Calculated properties

[LDA] InAlAsSb (R3m, #160), (11-20) slab, t_film = 5.9 Å: work function = 4.42 eV
[HSEsol] β-disilver selenide, (100) slab, t_film = 9.0 Å: calculated band gap = 1.66 eV; vs observed: bulk Ag2Se (P212121): band gap = 0.2 eV (polycrystal)
[PBE] Bi₂Sb₂SeTe₅, neutral Bi antisite on the Sb site in a sheet, calculated in a cell of 20 atoms: height between the outermost atoms = 7.500 Å, mean outward shift of the defect site's first shell of neighbours = 0.051 Å, largest shift of a host atom = 0.080 Å
[PBE+D3(BJ)] In4AlGa3S3Se5 (Pm): volume = 25.8 Å³/atom
[LDA] NbWS3Te (P3m1), neutral Cu interstitial, 24-atom cell (remark: doubtful): density of states within about 0.4 eV of the Fermi level = 0.478 states/eV per atom
[PBE] Ga₂Al₅P₂As₅ (Cm, #8), neutral P antisite on the As site (site 4 of 5), calculated in a cell of 42 atoms: mean outward shift of the defect site's first shell of neighbours = -0.068 Å, largest shift of a host atom = 0.068 Å
[PBEsol] WTi₃C₄ (R-3m, #166), (11-20) slab, t_film = 7.7 Å: density of states within about 0.2 eV of the Fermi level = 0.366 states/eV per atom
[PBEsol] Na3VO4 (I-42m): calculated smallest direct gap = 4.092 eV